Q: What does Stillinger-Weber (force field) give for Zn4S2SeTe (space group P3m1)?
A: The atomic volume is 22.9 Å³/atom.

Q: What does rVV10 give for ZrMoSe2Te2 (space group P2/m)?
A: The atomic volume is 25.9 Å³/atom.

Task: estimate the optB88-vdW result for NiB2 (space group P6_3/mmc).
Answer: atomic volume 8.2 Å³/atom

Task: estimate the HISS result for AuNi2Zn (space group I-4m2) (on the lattice of AuCu2Zn).
Answer: theoretical bandgap energy 0.00 eV

Task: estimate the r²SCAN result for BaScAgS2Se (space group Cmcm) (1 GPa).
Answer: εs 25.1

Task: estimate the r2SCAN+D3(BJ)-ATM result for Ga2SeS (space group P3m1).
Answer: atomic volume 23.2 Å³/atom

Q: What does LAK give for TiNbAl6 (space group C2/m)?
A: The D(E) averaged from about 0.2 eV below to about 0.2 eV above EF is 0.302 states/eV per atom.

Q: What does MS-B86bl give for CsCl-type LiPd (space group Pm-3m) (+3% biaxial strain in the (111) plane, other dimensions held)?
A: The D(E) averaged from about 0.2 eV below to about 0.2 eV above EF is 0.383 states/eV per atom, the average electron speed at the Fermi level is 7.275 10⁵ m/s, the E_strain is 13.38 meV per atom and the average in-plane stress (σxx + σyy)/2 (tensile > 0) is 5.544 GPa.

Task: estimate the r2SCAN+D3(BJ) result for Rb2CdF2Cl2 (space group I4/mmm) (remark: without LO-TO splitting).
Answer: highest optical phonon frequency at Γ 332 cm-1

Task: estimate the PBEsol result for NiAg7 (space group Fm-3m).
Answer: ΔHf 0.10 eV/atom

Q: What does PBEsol give for Pd3Nb2O8 (space group P-1)?
A: The effective mass of electrons is 1.36 m₀.

Task: estimate the HISS result for ZrSi2CGe2 (space group Imm2) ((100) in-plane biaxial strain of +3%, no out-of-plane cell relaxation) (remark: doubtful).
Answer: E_strain 28.82 meV per atom

Q: What does MACE-MPA-0+D3(BJ) (machine-learned potential) give for orthorhombic SiS2 (space group Ibam)?
A: The atomic volume is 24.2 Å³/atom.
Experimentally, it has a volume of 24.65 Å³/atom (diffraction).

Task: estimate the r²SCAN result for NbNi2Zn3 (space group P4/mmm).
Answer: lattice constant a 2.845 Å, c 9.627 Å, crystallographic density Dx 8.659 g/cc and mean distance to the closest neighbouring atom 2.524 Å

Task: estimate the M05-2X result for Al3PAs2 (space group I-4m2) ((001)-plane biaxial strain: -2%).
Answer: theoretical direct band gap 4.840 eV

Task: estimate the optB88-vdW result for WC2 (space group R-3m).
Answer: D(E) averaged from about 0.2 eV below to about 0.2 eV above EF 0.250 states/eV per atom